First-principles data

ordered Ba0.8Sr0.2O [R-3m] was studied in r²SCAN, where its shear modulus μ equals 40 GPa and its Young's modulus E equals 103 GPa.
Within the bands' velocities (r2SCAN, with PBEsol's spin-orbit correction), nickel tin arsenide (Ni5SnAs2) [Immm] is found to have an unscreened plasma frequency ωp from the r²SCAN functional of 4.07 eV.
KNaGeO3 [Pna2_1] was studied in r²SCAN, where its E_f equals -1.9 eV/atom.
nitratine (sodium nitrate) was studied in rev-vdW-DF2, where its V/N equals 12 Å3/atom. Experiment gives it a volume of 12.50 Å³/atom (diffraction).
The (10-10) surface plane of hafnium gallium carbide (Hf2GaC) [P6_3/mmc] was studied in r²SCAN, where its surface energy equals 2.0 J/m2.
Within PBEsol, with HSE06's band energies, ordered Mg0.25Cd0.25Zn0.5S [I-4] (carriers: electrons) is found to have a μn from full matrix elements, maximum over axes of 340 cm2/V·s, an ab-plane electron mobility μe for tetragonal, trigonal or hexagonal symmetry of 340 cm2/V·s, an electron mobility along the c axis of a tetragonal, trigonal or hexagonal crystal of 330 cm2/V·s, an electron mobility weighted by the density-of-states effective mass to the power 3/2 of 34 cm2/V·s, an electron momentum relaxation time of 43 fs and an abs(S) at ne = 10¹⁸ cm⁻³ (same model) of 250 μV K⁻¹.
Within r2SCAN, with independent particles, intermetallic Cr2Ru [I4/mmm] is found to have a thin-film extinction coefficient (k) at λ = 193 nm of 2.67, a Re(ñ) of the film at 193 nm of 0.96 and a thickness giving an optical density (OD) of 3 at a wavelength of 193 nm of 42 nm.
ordered Sn0.125Ge0.875Te [R3m] was studied in r2SCAN+rVV10, where its bulk elastic modulus equals 36 GPa.